Calculated properties

## Co2Zn2Ge in P-3m1, No. 164
HSE results
remark: without LO-TO splitting
top zone-centre optical mode: 289 cm⁻¹

## mercury telluride in P42/mnm, No. 136
SevenNet-0 (machine-learned potential) results
remark: without LO-TO splitting
top zone-centre optical mode: 127 cm⁻¹
observed: HgTe (zinc blende, F-43m): highest zone-centre phonon = 116 cm⁻¹ (film, 1.5 K, resonant Raman scattering)

## Lu3TaO7 in C2221, No. 20
GGA-PBEsol results
ε_s: 23.0

## TaTiSi4 in C2/m, No. 12
r²SCAN results
N(E) within ~0.2 eV of E_F: 0.453 states/eV per atom
direction-averaged Drude plasma frequency: 5.473 eV
ρ_0λ averaged over transport directions: 10.88 10⁻¹⁶ Ω m²

## Zr3In in P63/mmc
PET-OMAD-S (machine-learned potential) results
c44: 40.66 GPa
isotropic Poisson ratio (VRH): 0.316
isotropic aggregate V_P: 4.553 km/s
transverse wave speed c_T in a polycrystalline solid: 2.362 km/s
Debye temperature derived from elastic moduli: 282.7 K

## KRb2Cu3AsP in R3m, No. 160
GGA-PBEsol results
isotropic aggregate V_P: 2.981 km/s
transverse wave speed c_T in a polycrystalline solid: 1.446 km/s
Debye temperature derived from elastic moduli: 165.4 K

## Fe5Al4Si in P4/mmm, +3% biaxial strain in the (110) plane
GGA-PBEsol results
unit cell dimension a: 2.831 Å
unit cell dimension c: 14.60 Å
mass density: 5.901 g/cm^3
average distance from each atom to its closest neighbor: 2.424 Å
shortest Fe–X distance (X in the first shell): 2.354 Å
longest Fe–neighbour distance in the first coordination sphere: 3.007 Å

## GaSbSeTe2 in Cm, No. 8
optB88-vdW results
N(E) within ~0.4 eV of E_F: 0.253 states/eV per atom